At the DFT (PBEsol) level, Mg$_{2}$CdZnTe$_{4}$ in Pmm2 (shear strain of +2.25% between the [010] and [100] directions) (remark: without LO-TO splitting) shows a top zone-centre optical mode of 263 1/cm. At the vdW-DF2 level, Ni$_{6}$Ga$_{4}$AlTl in I4/mmm shows an average DOS within approximately ±0.4 eV of the Fermi level of 0.429 states/eV per atom. At the DFT (PBEsol) level, MAX-phase Zr$_{2}$InN (ε$_{biax}$ = +2% in the (11$\bar{2}$0) plane) shows an atomic volume of 17.5 A^3/atom. At the PET-OMat-S (machine-learned potential) level, YBaCuFeO$_{5}$ in P4mm (+1% uniaxial strain parallel to [001]) (remark: not the ground state; without LO-TO splitting) shows a top zone-centre optical mode of 599 1/cm. Experiment gives unstrained YBaCuFeO5 (alloy, P4/mmm) a highest zone-centre phonon of 675 cm⁻¹ (300 K, Raman). According to DD-r2SCANH, lithium niobate-type magnesium titanate (+2% uniaxial strain parallel to [11$\bar{2}$0]) has a calculated band gap of 5.80 eV. Experiment gives unstrained MgTiO3 (R-3) a band gap of 3.7 eV (298 K). According to PET-OMAD-S (machine-learned potential), NaLiTeO4 in I-4 (remark: without LO-TO splitting) has a top zone-centre optical mode of 775 1/cm. According to r2SCAN meta-GGA, BaAlAgGe2 in I-4m2 has an atomic volume of 22.7 A^3/atom. At the PET-OMat-S (machine-learned potential) level, Sc$_{4}$IrAg$_{3}$ in P4/mmm shows a G$_{Hill}$ of 33.66 GPa, a Young's modulus E in the Hill approximation of 90.12 GPa, an elastic stiffness constant C$_{11}$ of 120.4 GPa, an elastic stiffness constant C$_{12}$ of 81.38 GPa, an elastic stiffness constant C$_{13}$ of 80.14 GPa and an elastic stiffness constant C$_{33}$ of 114.7 GPa.